{"compound": "Rh₈V", "system": "(100)-oriented film, t_film ≈ 8 Å, surface ∥ parent {110}_cubic, outermost Rh → Ir", "method": "r²SCAN", "mean density of states in a window of roughly ±0.2 eV centred on EF [states/eV per atom]": 1.094}
{"compound": "Bi₂AsSe", "space_group": "R3̄m", "system": "(112̄0) face, 10.2-Å-thick slab", "method": "r²SCAN", "γ_surf [J/m2]": 0.23}
{"compound": "Mg3TiCo3Rh", "space_group": "I212121", "method": "r²SCAN", "mean density of states in a window of roughly ±0.4 eV centred on EF [states/eV per atom]": 0.702, "mixing enthalpy with respect to P4/mmm Mg₃TiRh₄ and P4/mmm Mg₃TiCo₄ [meV per atom]": 5.299}
{"compound": "ZnCd₂Se₃", "space_group": "P31m", "system": "(101̄0) face, 6.3-Å-thick slab", "method": "HISS", "calculated minimum direct energy gap [eV]": 3.227, "measured": "bulk ZnCd2Se3 (alloy, P63mc): band gap 1.99 eV (295 K, photoluminescence)"}
{"compound": "Sc2BiSbTe6", "space_group": "Pm", "method": "rVV10", "remark": "without LO-TO splitting", "highest Γ-point phonon frequency [cm^-1]": 218}
{"compound": "Ir3PtAl4", "space_group": "P4/mmm", "system": "(110) surface, 4.1 Å film", "method": "HISS", "remark": "doubtful: it includes the strain energy of another functional's geometry", "γ_surf [J/m2]": 2.52}
{"compound": "PdBi₂", "space_group": "Fm3̄m", "system": "(110) face, 7.2-Å-thick slab", "method": "GGA-PBEsol", "γ_surf [J/m2]": 0.62}
{"compound": "SrH₂S₂", "space_group": "P3̄m1", "method": "vdW-DF-C09", "calculated maximum bandgap in the neighbourhood of the Fermi energy [eV]": 3.438, "calculated ε(lowest unoccupied) − ε(highest occupied) [eV]": 3.438}
{"compound": "Ga₃Pt₂Mg₄", "system": "(100)-oriented film, thickness t ≈ 14 Å (ordered-cell indices), Li substitution at the outermost Mg sites", "method": "GGA-PBEsol", "mean density of states in a window of roughly ±0.2 eV centred on EF [states/eV per atom]": 0.388}
{"compound": "GaRuMnTa", "space_group": "F4̄3m", "system": "neutral Mn_Ru defect, 32-atom host supercell", "method": "GGA-PBEsol", "mean density of states in a window of roughly ±0.4 eV centred on EF [states/eV per atom]": 0.824, "spin polarization near EF [%]": -58.77, "total magnetization of the cell [Bohr magnetons]": 8.239, "maximum site-projected spin moment [Bohr magnetons]": 1.819}
{"compound": "BiRh₄Sr₂Sb₃", "space_group": "C222", "system": "neutral V_Sb defect (5-fold site), 30-atom host supercell, chemical potentials taken from the elemental phases", "method": "r²SCAN+SOC", "remark": "doubtful: it includes the strain energy of another functional's geometry", "energy of formation [eV]": 3.44}
{"compound": "Mo3VSeTe7", "space_group": "P3m1", "system": "Bi substituting for Te (site 6 of 7), 1 in 21", "method": "BEEF-vdW", "ΔE_sub [eV]": 1.16}
{"compound": "Na₃GaF₆ (sodium hexafluorogallate)", "space_group": "R3̄", "system": "Ge_Ga defect, site fraction 1/4", "method": "PBEsol+D3(BJ)", "total magnetization of the cell [Bohr magnetons]": 1, "maximum site-projected spin moment [Bohr magnetons]": 0.400}
{"compound": "Rh5CuAl6", "space_group": "Immm", "method": "SevenNet-l3i5 (machine-learned potential)", "compression modulus [GPa]": 180}
{"compound": "Cu₂P", "space_group": "Fm3̄m", "system": "(111) face, 9.4-Å-thick slab", "method": "GGA-PBEsol", "calculated band gap Eg [eV]": 0.00}
{"compound": "Nb6CuAsP", "space_group": "P-6", "method": "MACE-MPA-0 (machine-learned potential)", "maximum phonon frequency at Γ (simulation cell) [cm^-1]": 278.6}
{"compound": "MoW₅V₆", "space_group": "Immm", "system": "(001) face, 6.4-Å-thick slab", "method": "r²SCAN", "mean density of states in a window of roughly ±0.2 eV centred on EF [states/eV per atom]": 1.078}
{"compound": "Zr₆B₂CS₃", "space_group": "C2/m", "method": "GGA-PBEsol", "compression modulus [GPa]": 157}
{"compound": "Al₃CuNi", "space_group": "P3m1", "method": "MACE-MPA-0 (machine-learned potential)", "compression modulus [GPa]": 130}
{"compound": "AlCrZnS₄", "space_group": "Imma", "system": "Si_Al defect, site fraction 1/4", "method": "GGA-PBEsol", "total magnetization of the cell [Bohr magnetons]": 11, "maximum site-projected spin moment [Bohr magnetons]": 2.555}
{"compound": "Zn₇S₃Te₄", "space_group": "Imm2", "system": "neutral V_S defect (site 1 of 2), 28-atom host supercell", "method": "HSE", "average nearest-neighbor outward relaxation at the defect site [angstrom]": -0.090, "maximum change in position of a host atom [angstrom]": 0.787}
{"compound": "Zn₃HgTe₄", "space_group": "R3m", "system": "Bi_Te defect (site 4 of 4), site fraction 1/16", "method": "HSE", "remark": "doubtful: it includes the strain energy of another functional's geometry", "ΔE_sub [eV]": 2.18}
{"compound": "Co2P2O7", "space_group": "C2/m", "system": "(110) surface, 15.0 Å film", "method": "HSE12", "electron affinity χ [eV]": 2.70}
{"compound": "Mg4GaSn5", "space_group": "P4/mmm", "system": "(110) surface, 7.1 Å film", "method": "LDA", "mean density of states in a window of roughly ±0.2 eV centred on EF [states/eV per atom]": 0.480}
{"compound": "InZr₄MgC₂", "space_group": "P6̄m2", "system": "Si_In defect, site fraction 1/4", "method": "r²SCAN", "ΔE_sub [eV]": 0.29}
{"compound": "PbSn₃Ir", "space_group": "Aem2", "method": "GGA-PBEsol", "mean density of states in a window of roughly ±0.4 eV centred on EF [states/eV per atom]": 0.393, "mixing enthalpy with respect to P4/nbm IrSn₄ and P4/nbm IrPb₄ [meV per atom]": 13.16}
{"compound": "Sn₆CuCo", "space_group": "R3̄", "method": "GGA-PBEsol", "compression modulus [GPa]": 69}
{"compound": "HgAg₂GeS₂Te₂", "space_group": "Fmm2", "system": "(110) face, 12.0-Å-thick slab", "method": "LDA", "remark": "doubtful: it includes the strain energy of another functional's geometry", "γ_surf [J/m2]": 0.36}
{"compound": "CrHfP", "space_group": "Pnma", "system": "(001) face, 14.9-Å-thick slab", "method": "vdW-DF-cx", "remark": "doubtful: it includes the strain energy of another functional's geometry", "γ_surf [J/m2]": 2.62}
{"compound": "MnPbBr₄", "space_group": "P2/m", "system": "nanosheet, 3L", "method": "HSE06+D3", "average nearest-neighbor distance ⟨dNN⟩ [angstrom]": 2.773, "thickness t measured between outermost atomic centres [angstrom]": 15.98, "average interlayer spacing [angstrom]": 6.374}
{"compound": "CoPSe", "space_group": "P21/c", "system": "(100) surface, 11.1 Å film", "method": "HSE", "calculated minimum direct energy gap [eV]": 1.364}
{"compound": "Au₅Pd₆Fe", "space_group": "Cmmm", "system": "(010) face, 17.9-Å-thick slab", "method": "HSE", "magnetic moment per atom [μ_B/atom]": 0.39}